Simulation summary

When rhombohedral ordered Sn0.125Si0.875 (space group R3) (-3% (11-20) biaxial strain) is calculated with GGA-PBEsol, the average volume per atom is 18.4 Å^3/atom. We ran PET-MAD-S 1.6 (machine-learned potential) on monoclinic Sc2Sb2SeTe5 (space group Pm) and found that its average volume per atom is 31.0 Å^3/atom. We ran GGA-PBEsol on orthorhombic Sn2FeTi5 (space group Amm2) (pressure: 15 GPa) and found that its average volume per atom is 15.0 Å^3/atom. When Cu6SnMoS8 (space group Pm) (+0.5% biaxial strain in the (001) plane) is calculated with PET-MAD-S 1.6 (machine-learned potential), the average volume per atom is 18.9 Å^3/atom. We ran GGA-PBEsol on rhombohedral ordered Cd3Sb1.5As0.5 (space group R-3m) and found that its average volume per atom is 28.8 Å^3/atom. When cubic Cu3Ru (space group Fm-3m) is calculated with GGA-PBE, the average volume per atom is 12.7 Å^3/atom. We ran PBE+D3(BJ) on sinoite (disilicon dinitride oxide) (+2% (100) biaxial strain) and found that its average volume per atom is 12.2 Å^3/atom. Experiment gives unstrained Si2N2O (Cmc21) a volume of 11.82 Å³/atom (diffraction). We ran GGA-PBEsol on ZrNbF6 (space group Fm-3m) (-3% biaxial strain in the (001) plane) and found that its average volume per atom is 16.5 Å^3/atom. We ran GGA-PBEsol on tetragonal BaTiO3 (space group P4mm) and found that its average volume per atom is 12.7 Å^3/atom. Experiment gives it a volume of 12.86 Å³/atom (diffraction). When tetragonal Ga8CoY2 (space group P4/mmm) ([001] axis strained uniaxially by -1%) is calculated with r²SCAN, the average volume per atom is 17.6 Å^3/atom. When CuAu-ordered Ga2SbAs (space group P-4m2) is calculated with optB88-vdW, the average volume per atom is 27.3 Å^3/atom. When trigonal PbSi3C2Ge2 (space group P3m1) is calculated with PBEsol+D3, the average volume per atom is 17.4 Å^3/atom. When orthorhombic In5Sb4Bi (space group Imm2) (-1.5% (001) biaxial strain) is calculated with GGA-PBEsol, the average volume per atom is 34.8 Å^3/atom. We ran GGA-PBEsol on Ni4B3 (space group Pnma) (-2% biaxial strain in the (001) plane) and found that its average volume per atom is 8.0 Å^3/atom. In experiments on unstrained Ni4B3 (Pnma), the volume is 8.36 Å³/atom (diffraction). We ran GGA-PBE on trigonal HgCd2Mg2Te5 (space group P3m1) and found that its average volume per atom is 35.7 Å^3/atom. When tetragonal WNbO5 (space group I4mm) is calculated with DFT-LDA, the average volume per atom is 18.0 Å^3/atom. When hexagonal MgLi (space group P-6m2) is calculated with MEAM (force field), the average volume per atom is 21.0 Å^3/atom. When cubic Laves phase Ir2Th is calculated with GGA-PBEsol, the average volume per atom is 18.4 Å^3/atom. When it is measured, the volume is 18.60 Å³/atom (diffraction). When monoclinic Ru3CoSi4 (space group Pm) ([100] axis strained uniaxially by -0.75%) is calculated with GGA-PBE, the average volume per atom is 13.2 Å^3/atom. We ran r²SCAN on orthorhombic Al3O4 (space group Imma) (pressure: 6 GPa) and found that its average volume per atom is 9.2 Å^3/atom. When hexagonal MoTaN2 (space group P-6m2) is calculated with GGA-PBE, the average volume per atom is 10.6 Å^3/atom. When orthorhombic zinc metasilicate (space group Imm2) (input structure: Imm2) is calculated with MACE-MPA-0 (machine-learned potential), the average volume per atom is 9.2 Å^3/atom. In the lab, ZnSiO3 (C2/c) shows a volume of 11.05 Å³/atom (diffraction). We ran PET-MAD-S 1.6 (machine-learned potential) on K2HgF2Cl2 (space group I4/mmm) and found that its average volume per atom is 27.4 Å^3/atom. We ran DFT-LDA on cubic indium monoiodide (space group Pm-3m) and found that its average volume per atom is 33.0 Å^3/atom. In experiments on InI (Cmcm), the volume is 37.35 Å³/atom (diffraction).